HSE06 predicts that a (0001)-oriented surface of Al4Ir3 in R-3m (6.7 Å film) (remark: doubtful: it includes the strain energy of another functional's geometry) has a surface energy γ of 1.7 J m⁻². PBEsol predicts that Ag4CuIrNi6 in Imm2 has a ρ_calc of 11.19 g/cc, a mean distance to the closest neighbouring atom of 2.560 Å, a cell parameter a of 3.771 Å, a length of lattice vector b of 7.230 Å, a unit-cell edge length c of 11.31 Å and an average distance from Cu to its 12 nearest neighbors of 2.617 Å. r2SCAN predicts that a neutral Co vacancy (site 2 of 4) in TaNb3Co8 in P3m1 (36-atom cell) has a density of states within about 0.4 eV of the Fermi energy of 1.134 states/eV per atom, a spin polarization near the Fermi level of -15.65 %, a M_tot per cell of 43.2 μ_B and a maximum local spin moment of 1.822 μ_B. HSE06 gives a neutral Se-on-Te antisite in Pb4Se3Te in I4/mmm (32-atom cell, from the pure elements) (remark: doubtful: it includes the strain energy of another functional's geometry) a formation energy of -0.4 eV. rMS-RPBEl gives Mn substituting for In in rock-salt InAs in Fm-3m (1 in 16) (remark: doubtful: it includes the strain energy of another functional's geometry) a ΔE_sub of -0.2 eV. r2SCAN predicts that Ge_Si (next to 4 Hf, 4 Nb and 1 Zr) in HfNb2Si2Zr in I4mm (1 in 10) has a density of states within about 0.4 eV of the Fermi energy of 0.465 states/eV per atom. SCAN+rVV10 predicts that a (100)-oriented surface of AgPt2Zn2 in P4/mbm (11.0 Å film) (remark: doubtful: it includes the strain energy of another functional's geometry) has a surface energy γ of 1.9 J m⁻². r2SCAN+D3(BJ)-ATM+SOC predicts that neutral V_Se (next to 2 Cd and 2 Zn) in CdMg2Se5Zn2 in I-4m2 (30-atom cell, from the pure elements) (remark: doubtful: it includes the strain energy of another functional's geometry) has a formation energy of 3.2 eV. LDA predicts that a (110) surface slab of MoNi2Zn (about 7 Å thick, with W for the outermost Mo) has a density of states within about 0.2 eV of the Fermi energy of 0.683 states/eV per atom. PBEsol gives a (100)-oriented surface of AlAs4In4P in I-4m2 (4.2 Å film) an IP of 5.2 eV. vdW-DF3-opt1 predicts that a (010)-oriented surface of Br2CsFSn in P21/m (6.6 Å film) (remark: doubtful: the cells may differ in a second way, such as a distortion that only some of them made, so their differences needn't come from the stated change) has an electron affinity (EA) of 2.7 eV. HSE06 gives neutral Mg_Cd (site 1 of 2) in Cd3Mg3O8Zn2 in Amm2 (32-atom cell, from the pure elements) (remark: doubtful: it includes the strain energy of another functional's geometry) a formation energy of -3.7 eV. HSE06 gives Mo substituting for Ti in TiNi4Cu in F-43m (1 in 4) a ΔE_sub of 2.2 eV. MACE-MPA-0 (machine-learned potential) gives Cu10HfZr5 in I4/mmm a ΔEf of -0.1 eV/atom. vdW-DF2 gives alpha-MoNiO4 in C2/m a maximum local spin moment of 1.531 μ_B. In experiments on it, the ordered moment is 1.62 μB (for Ni, 1.5 K, neutron powder diffraction). HISS predicts that a (001)-oriented surface of BaCu2Se2 in Pnma (10.6 Å film) has a theoretical minimum direct band gap of 1.736 eV. In the lab, bulk BaCu2Se2 (Pnma) shows a band gap of 1.63 eV (diffuse reflectance). r2SCAN+rVV10 gives Tl_In (site 2 of 2) in In3ScSe6Y2 in C2/m (1 in 12) a ΔE_sub of -0.4 eV. HSE12s gives PrC3O6H3 in R3m (remark: doubtful) a theoretical largest gap near EF of 6.118 eV. PBEsol predicts that a (110)-oriented surface of AlCu2Ti in Fm-3m (4.2 Å film) has a density of states within about 0.2 eV of the Fermi energy of 0.885 states/eV per atom. PBEsol+U predicts that neutral Li_i in trigonal GdH3 (24-atom cell) has a density of states within about 0.4 eV of the Fermi energy of 0.081 states/eV per atom, a M_tot per cell of 42.37 μ_B and a maximum local spin moment of 6.879 μ_B. vdW-DF-C09 predicts that Ta3W4Mo2 in P-3m1 has a density of states within about 0.2 eV of the Fermi energy of 0.473 states/eV per atom. LAK predicts that Sr2SnS3 in C2/c has a theoretical electronic band gap of 2.4 eV. r2SCAN predicts that P_O (site 3 of 3) in brownmillerite-type Al2Ca2O5 (1 in 20) has a M_tot per cell of 1 μ_B and a maximum local spin moment of 0.383 μ_B. rev-vdW-DF2 predicts that the (11-20) surface of HfTa3C2As2 in P3m1 (8.3 Å film) has a density of states within about 0.2 eV of the Fermi energy of 0.477 states/eV per atom.